orthorhombic In₄AlAs₂Bi₃ (Imm2, No. 44)
functional: SOGGA
D(E) averaged from about 0.2 eV below to about 0.2 eV above EF: 0.064 states/eV per atom

rhombohedral PbTlBr₃ (R3c, No. 161)
functional: SevenNet-l3i5 (machine-learned potential)
average volume per atom: 40.4 Å³/atom

tetragonal AlRh₄Mg₃ (P4/mmm, No. 123)
functional: r2SCAN+D3(BJ)-ATM+SOC
average volume per atom: 14.2 Å³/atom

Nb4V2C3 (P31m)
functional: DFT-PBEsol
enthalpy of formation: -0.49 eV atom⁻¹

tetragonal Mg₂LaBa (P4/mmm, No. 123)
functional: DFT-HSE06
enthalpy of formation: -0.06 eV atom⁻¹

orthorhombic Ni₈La₂SiGe (Immm, No. 71)
functional: DFT-r2SCAN
average volume per atom: 14.3 Å³/atom

tetragonal CuPdSr₂N (P4/mmm, No. 123)
functional: DFT-PBEsol
min. optical phonon freq. at Γ (imag. as negative): 46.86 1/cm

Zr8Co2CuNi (P422)
functional: PET-OMat-S (machine-learned potential)
VRH shear modulus G: 17.65 GPa
Hill-averaged Young's modulus: 50.10 GPa
stiffness matrix element C11: 134.5 GPa
stiffness matrix element C12: 120.0 GPa
stiffness matrix element C13: 75.60 GPa
stiffness matrix element C33: 133.9 GPa

chalcopyrite TlCuTe₂, -1.5% biaxial strain in the (001) plane
functional: DFT-HSE06
average volume per atom: 31.1 Å³/atom

corundum-type V2O3 (R-3c)
functional: rVV10
magnetic moment per atom: 0.49 μB per atom

trigonal Cd₆S₃SeTe₂ (P3m1, No. 156)
functional: DFT-r2SCAN
mh* (harmonic average over directions): 0.266 m_0

monoclinic HgTi₂Cl₄ (C2/m, No. 12), at 2 GPa
functional: r2SCAN+D3(BJ)
unit-cell edge length a: 17.05 Å
length of lattice vector b: 3.175 Å
c-axis lattice parameter: 5.756 Å
density ρ: 4.673 g/cm3
mean distance to the closest neighbouring atom: 2.544 Å
minimum distance from Ti to its nearest neighbors: 2.428 Å

ZnSe (zinc monoselenide), +1.5% uniaxial strain along [001]
functional: SOGGA
remark: doubtful
low-frequency dielectric constant: 10.2
measured: unstrained ZnSe (F-43m): static permittivity = 9.25 (300 K)

trigonal TaSi₄C₄Sn (P3m1, No. 156)
functional: DFT-HSE06
average volume per atom: 12.8 Å³/atom

tetragonal CuWTi (I4mm, No. 107)
functional: vdW-DF2
D(E) averaged from about 0.2 eV below to about 0.2 eV above EF: 1.239 states/eV per atom
mean Fermi velocity ⟨vF⟩: 2.419 10⁵ m/s

tetragonal TaCs₂OBrCl₄ (I4mm, No. 107)
functional: DFT (LDA)
average volume per atom: 27.0 Å³/atom

3R delafossite CuYO₂
functional: r2SCAN+D3(BJ)-ATM
average volume per atom: 15.2 Å³/atom

monoclinic HfPbK₂Te₄ (P2/m, No. 10)
functional: AM05
average volume per atom: 34.8 Å³/atom

AlPO2S2 (P1)
functional: DFT-PBEsol
CBM effective mass: 0.83 m_0

rhombohedral Y₂CaGeO₆ (R3̄, No. 148)
functional: PET-OMat-S (machine-learned potential)
stiffness matrix element C44: 50.86 GPa
νH: 0.257
longitudinal wave velocity of the polycrystalline aggregate: 6.346 km/s
transverse elastic wave velocity in the polycrystal: 3.630 km/s
Debye temperature from elastic constants: 510.5 K

monoclinic Zr₃C (C2/m, No. 12)
functional: vdW-DF3-opt2
average volume per atom: 18.8 Å³/atom

tetragonal SnCuPdAu (I4̄m2, No. 119)
functional: DFT-r2SCAN
remark: without LO-TO splitting
highest phonon wavenumber at q = 0 (without LO–TO splitting): 162 1/cm

tetragonal HgPd₃ (I4/mmm, No. 139)
functional: HSE12s
calculated band gap: 0.00 eV

β-PtO2 (Pnnm), -4.5% uniaxial strain along [001]
functional: DFT-PBEsol
min. optical phonon freq. at Γ (imag. as negative): 178.2 1/cm

orthorhombic In₂S (diindium sulfide) (Cmcm, No. 63), -4.5% biaxial strain in the (001) plane
functional: PET-OMat-S (machine-learned potential)
min. optical phonon freq. at Γ (imag. as negative): -42.03 1/cm

hexagonal close-packed titanium, -0.8% uniaxial strain along [1-100]
functional: DFT-PBEsol
calculated band gap: 0.00 eV
measured: unstrained Ti (P63/mmc): band gap = 0 eV (a metal, no gap)

orthorhombic Ga₃Au₆Nb₂Ta (Cmmm, No. 65)
functional: MACE-MPA-0 (machine-learned potential)
K0: 124 GPa

triclinic CuV₂O₆ (copper(II) metavanadate) (P1̄, No. 2)
functional: PBEsol+U+SOC
max. atomic spin moment ms: 0.648 μ_B
largest magnitude of the atomic orbital moment μL: 0.086 μ_B
measured: ordered moment = 0.7 μB (triclinic, for Cu, 0 K, powder neutron diffraction with NMR extrapolation)

tetragonal Al₂GaCo₃ (P4/mmm, No. 123)
functional: DFT-r2SCAN
remark: without LO-TO splitting
highest phonon wavenumber at q = 0 (without LO–TO splitting): 412 1/cm

tetragonal Zr₂As (I4/mmm, No. 139), +2% uniaxial strain along [001], other dimensions held
functional: mTASK
D(E) averaged from about 0.2 eV below to about 0.2 eV above EF: 0.496 states/eV per atom

monoclinic ZrRb₂Cl₂I₄ (C2/m, No. 12)
functional: DFT-HSE06
remark: without LO-TO splitting
highest phonon wavenumber at q = 0 (without LO–TO splitting): 306 1/cm

tetragonal RuPd₂Sc₃ (P4/mmm, No. 123)
functional: r2SCAN+rVV10
average volume per atom: 17.1 Å³/atom